Simulation summary

Task: estimate the r2SCAN result for C₄CaHgN₄S₄ (space group #82) (remark: doubtful: two programs disagree under PBEsol).
Answer: lattice constant c 4.001 Å

Q: What does BEEF-vdW give for Ba₂CoO₃ (space group #71)?
A: The computed band gap is 0.00 eV.

Q: What does PBEsol give for CGeHf₂ (space group #160)?
A: The density of states within about 0.2 eV of the Fermi level is 0.405 states/eV per atom, the mean Fermi velocity is 5.759 10⁵ m/s, the shear modulus (Hill average) is 103.5 GPa, the Young's modulus (Hill average) is 255.9 GPa, the elastic constant C11 is 292.2 GPa and the elastic constant C12 is 80.50 GPa.

Q: What does PBEsol give for MnP-type nickel monogermanide (+3% uniaxial strain along [010], other dimensions held)?
A: The phonon-limited resistivity at 300 K is 11.3 μΩ cm.
Experiment gives NiGe (Pnma) a resistivity of 13.5 μΩ cm (film, 73 nm, 295 K).

Q: What does LDA give for Ge₂I₆V (space group #12)?
A: The mean electron mass is 1.04 m_e.

Q: What does PET-OMat-S (machine-learned potential) give for Cs2MgTiTe4 (space group I-42m)?
A: The bulk modulus is 15 GPa.

Q: What does PBEsol give for In₂Rh (space group #36) (+3% uniaxial strain along [001])?
A: The lowest optical phonon at the zone centre (negative if imaginary) is 28.52 cm⁻¹.

Q: What does PBEsol give for Bi₂CaLi₂Sr (space group #164)?
A: The shear modulus (Hill average) is 27.64 GPa, the Young's modulus (Hill average) is 65.13 GPa, the elastic constant C11 is 78.52 GPa, the elastic constant C12 is 14.41 GPa and the elastic constant C13 is 17.91 GPa.

Q: What does LDA (VWN) give for MgHfN2 (space group R-3m) (-1.5% uniaxial strain along [0001], other dimensions held)?
A: The computed band gap is 1.06 eV.

Task: estimate the r2SCAN result for Ga₂SSn (space group #122).
Answer: volume 25.0 Å³/atom

Task: estimate the PBEsol result for CdPbSeTe (space group #156) (remark: doubtful).
Answer: mean electronic relative permittivity 9.108 and long-wavelength refractive index (mean over directions) 3.018

Task: estimate the rigid-ion Morse (force field) result for thortveitite-type scandium digermanate (+1.5% biaxial strain in the (100) plane).
Answer: volume 12.8 Å³/atom

Task: estimate the PBEsol result for C₂MoTa (space group #194) (on the lattice of MoVC2).
Answer: resistivity from phonons at 300 K (in the basal plane) 17.03 μΩ cm, resistivity from phonons at 300 K (along c) 38.19 μΩ cm, electron-phonon coupling constant λ 0.585 and electrons' mean free path at 300 K 4.426 nm

Task: estimate the BEEF-vdW result for Br₂ITl₃ (space group #71).
Answer: elastic Debye temperature 92.75 K

Q: What does PBEsol give for Cu₂LaMg (space group #225) (+3.6% biaxial strain in the (111) plane, other dimensions held)?
A: The lowest optical phonon at the zone centre (negative if imaginary) is 45.41 cm⁻¹.

Q: What does r2SCAN give for SrMgPdSi2 (space group F222)?
A: The computed band gap is 0.00 eV.

Q: What does PBEsol give for Cu₄NiPd (space group #123) (remark: doubtful)?
A: The resistivity times mean free path, ρλ (along c) is 9.902 10⁻¹⁶ Ω m².

Q: What does PBEsol give for AlGe₂MgY (space group #156)?
A: The energy of formation is -0.51 eV/atom.

Task: estimate the r2SCAN result for Hf₃O₈Zr (space group #6).
Answer: density 10.49 g/cm³, mean distance to the nearest neighbour 2.139 Å, lattice constant a 5.550 Å, lattice constant b 3.325 Å, lattice constant c 6.476 Å and β of the conventional cell 90.11 °

Q: What does PET-OMAD-S+D3(BJ) (machine-learned potential) give for AgCsMgS₂ (space group #67) (remark: without LO-TO splitting)?
A: The top optical phonon is 403 cm-1.

Q: What does HSE06 give for CuGa₆Ti₃Zn₂ (space group #12)?
A: The computed band gap is 0.00 eV.

Q: What does r2SCAN give for CdGeS₄Zn (space group #82)?
A: The volume is 22.4 Å³/atom.

Q: What does r2SCAN give for FeGeRuTi (space group #216) (-1.5% uniaxial strain along [001])?
A: The volume is 12.8 Å³/atom.

Q: What does r2SCAN give for CaZn3O4 (space group P-43m)?
A: The density is 4.798 g/cm³, the mean distance to the nearest neighbour is 2.015 Å, the lattice constant a is 4.701 Å and the mean distance from the Ca site to its 4 nearest neighbours is 2.187 Å.